Computed values

Task: estimate the anisotropic Eliashberg theory in r2SCAN result for O1 Sc2 Y2 (space group P4/mmm).
Answer: r2SCAN superconducting critical temperature from the anisotropic Eliashberg equations with any spin–orbit coupling (SOC) correction applied 2.0 K

Task: estimate the r²SCAN result for Cu7S4 (space group Pnma).
Answer: rigidity modulus 18 GPa and elastic modulus 52 GPa

Q: What does Meep, on r2SCAN give for Ca2LaN (space group R-3m)?
A: The extinction ratio of the wire-grid polarizer at 365 nm is 10.9 dB and the wire grid polariser transmission at 365 nm is 66 %.

Task: estimate the r2SCAN+rVV10 result for the (110) surface of C8 F4 N2 (space group P2_12_12_1).
Answer: surface energy γ 0.16 J m⁻²

Task: estimate the HSE result for Cd1 S4 Sn1 Tl2 (space group I-42m).
Answer: computed Eg^dir 1.44 eV and computed SOC-corrected band gap 1.22 eV

Q: What does HSE give for K2SnTe2 (space group Cmc21)?
A: The computed bandgap is 1.73 eV.

Task: estimate the r²SCAN result for monazite-type LaAsO4 (space group P2_1/c).
Answer: heat of formation -2.61 eV per atom
Measurements on it find a formation enthalpy of -1556.9 kJ/mol (298 K).

Task: estimate the r²SCAN result for the (130) surface of Al1 C2 Hf4 (space group Cmcm).
Answer: surface energy γ 1.95 J m⁻²

Task: estimate the r2SCAN+U result for In2 Te6 Zn3 (space group C2).
Answer: K0 34 GPa

Q: What does r2SCAN+rVV10 give for Y5Se4S (space group R-3m)?
A: The magnetization M is 0.00 μ_B/atom.

Task: estimate the AMSET without the carriers' screening of phonons (r2SCAN's bands fitted to HSE06's, with spin-orbit coupling) result for orthorhombic MgSiN2.
Answer: relative contribution of polar optical phonons to hole scattering in the pure crystal at 600 K 78 %, ratio of the maximum p-type power factor along the best axis to the worst-axis power factor at the same carrier concentration (AMSET, 600 K) 3.8, (S²σ)_max for hole doping along the highest-PF axis (AMSET, T = 600 K) 11.5 μW/(cm K²), AMSET electrical conductivity at 600 K for a hole concentration of 10¹⁹ cm⁻³ 6 S/cm and hole mobility at p = 10¹⁹ cm⁻³ and 600 K (AMSET) 4 cm²/(V s)

Q: What does r2SCAN+rVV10 give for the (01-11) surface of K2 O3 S1 (space group P-3m1)?
A: The surface energy γ is 0.43 J m⁻².

Task: estimate the r2SCAN+rVV10 result for the (20-1) surface of Bi2 O1 Y2 (space group C2/m).
Answer: workfunction 4.88 eV

Q: What does r²SCAN give for Zn2VO4 (space group P4122)?
A: The calculated density is 5.53 g/cm3, the E_hull (compound itself excluded from the hull) is 23 meV/atom and the cohesive energy (E_coh) is 4.76 eV per atom.
Measurements on Zn2VO4 (Fd-3m) find a density of 5200 kg/m³.

Task: estimate the evGW0 from r2SCAN result for As1 Zn1 (space group Pbca).
Answer: evGW0 direct band gap 1.38 eV

Q: What does GGA-PBEsol give for O3 Pb2 (space group P2_1/c)?
A: The average volume per atom is 15.4 Å3/atom.
When O3 Pb2 (P21/c) is measured, the volume is 15.28 Å³/atom (diffraction).